ordered In0.8Ga0.2P0.4Sb0.6 (space group No. 160), +2% biaxial strain parallel to (0001) by r²SCAN -> lattice constant a 4.479 Å, lattice constant c 53.33 Å, density 5.142 g/cm³, mean distance to the nearest neighbour 2.643 Å, shortest distance from Sb to its first shell of neighbours 2.718 Å, longest distance from Sb to its first shell of neighbours 2.843 Å
VS2 (space group R3m) by r2SCAN+D3(BJ) -> lattice constant a 3.169 Å, lattice constant c 17.96 Å, density 3.668 g/cm³, mean distance to the nearest neighbour 2.351 Å, shortest distance from S to its first shell of neighbours 2.350 Å, longest distance from S to its first shell of neighbours 2.353 Å
ordered In0.2Ga0.8P (space group No. 160), under uniaxial strain of +2% in the [0001] direction by r²SCAN -> lattice constant a 3.902 Å, lattice constant c 49.11 Å, density 4.220 g/cm³, mean distance to the nearest neighbour 2.396 Å, shortest distance from Ga to its first shell of neighbours 2.375 Å, longest distance from Ga to its first shell of neighbours 2.391 Å
ordered CdS0.25Se0.5Te0.25 (space group No. 115), at p = 6 GPa by HSE -> lattice constant a 4.263 Å, lattice constant c 11.79 Å, density 5.947 g/cm³, mean distance to the nearest neighbour 2.566 Å, shortest distance from Se to its first shell of neighbours 2.580 Å, longest distance from Se to its first shell of neighbours 2.582 Å
Sc2ZrIn (space group No. 123), +2% biaxial strain parallel to (001) by r²SCAN -> lattice constant a 3.410 Å, lattice constant c 8.040 Å, density 5.256 g/cm³, mean distance to the nearest neighbour 3.119 Å, shortest distance from Sc to its first shell of neighbours 3.098 Å, longest distance from Sc to its first shell of neighbours 3.410 Å
SnS (space group Cmc21) by rev-vdW-DF2 -> lattice constant a 4.058 Å, lattice constant b 11.51 Å, lattice constant c 4.234 Å, density 5.064 g/cm³, mean distance to the nearest neighbour 2.629 Å [experiment: SnS (herzenbergite, Pnma): density = 5.22 g/cm³]
tetragonal copper(I) sulfide by GGA-PBEsol -> lattice constant a 4.039 Å, lattice constant c 10.37 Å, density 6.248 g/cm³, mean distance to the nearest neighbour 2.263 Å [experiment: a = 3.996, c = 11.287 Å (diffraction), density = 5.93 g/cm³ (tetragonal, quenched high-pressure form, specific gravity)]
Ga2AlNP2 (space group No. 44), at p = 4 GPa by r²SCAN -> lattice constant a 3.581 Å, lattice constant b 3.632 Å, lattice constant c 14.88 Å, density 4.160 g/cm³, mean distance to the nearest neighbour 2.140 Å, shortest distance from P to its first shell of neighbours 2.271 Å
Sr3SSe2 (space group No. 164), at p = 1 GPa by r²SCAN -> lattice constant a 4.351 Å, lattice constant c 10.66 Å, density 4.301 g/cm³, mean distance to the nearest neighbour 3.066 Å, shortest distance from S to its first shell of neighbours 3.033 Å, longest distance from S to its first shell of neighbours 3.033 Å
ordered Mg0.5Cd0.5S (space group No. 115) by r²SCAN -> lattice constant a 4.086 Å, lattice constant c 5.739 Å, density 3.481 g/cm³, mean distance to the nearest neighbour 2.474 Å, shortest distance from Mg to its first shell of neighbours 2.450 Å, longest distance from Mg to its first shell of neighbours 2.450 Å
ordered In0.25Ga0.5Al0.25Sb (space group No. 111) by HSE -> lattice constant a 6.244 Å, lattice constant c 6.257 Å, density 5.229 g/cm³, mean distance to the nearest neighbour 2.691 Å
paratellurite (tellurium dioxide) by r²SCAN -> lattice constant a 4.845 Å, lattice constant c 7.702 Å, density 5.864 g/cm³, mean distance to the nearest neighbour 1.885 Å, mean distance from Te to its 4 nearest neighbours 2.005 Å [experiment: a = 4.79 Å (α (paratellurite), single crystal), density = 6 g/cm³ (paratellurite, 293 K)]